First-principles data

In experiments on Pb2O3 (P21/c), the formation enthalpy is -491.7 kJ/mol (298 K). When lead sesquioxide (space group No. 14) is calculated with optB86b-vdW, the formation enthalpy is -1.08 eV per atom.
Experimentally, Li2ZrO3 (C2/c) has a formation enthalpy of -1777 kJ/mol (298.15 K, isoperibol solution calorimetry). We ran LAK on m-lithium zirconate and found that its formation enthalpy is -2.96 eV per atom.